DFT results

| compound | space group | theory | cell volume per atom [Å3/atom] | expt. |
|---|---|---|---|---|
| Rb3YF6 | #14 | PBEsol | 20.6 | Rb3YF6 (I4/mmm): volume = 20.16 Å³/atom (diffraction) |
| IrCl2F4 | #2 | r2SCAN | 18.5 | - |
| ferrous perrhenate | #164 | r2SCAN | 16.1 | - |
| Na2MnSnS4 | #10 | PBE | 20.6 | - |
| NaTi2N3 | #36 | r2SCAN | 13.4 | - |
| Ca3LaCu | Cmcm | r2SCAN | 34.9 | - |
| CuZn2GaPoTe3 | Pmn21 | r2SCAN | 28.7 | - |
| Ba2NiPoO6 | #12 | r²SCAN+U | 14.8 | - |
| Y2ScPt3 | #62 | r2SCAN | 20.9 | - |
| ullmannite nickel antimonide sulfide | - | PBE | 17.6 | volume = 17.41 Å³/atom (diffraction) |
| C15 CaIr2 | - | r2SCAN | 17.8 | - |
| TlSbO3 | #148 | r2SCAN | 18.3 | TlSbO3 (P6322): volume = 17.40 Å³/atom (diffraction) |
| TlZnF3 | #221 | HSE06 | 14.4 | - |
| ScCrS3 | #148 | r2SCAN | 19.1 | - |
| Cs3Rb3Au2Te2 | #146 | PBE | 59.9 | - |
| hexagonal Bi2Ge2Te5 | - | r²SCAN+D4 | 31.8 | - |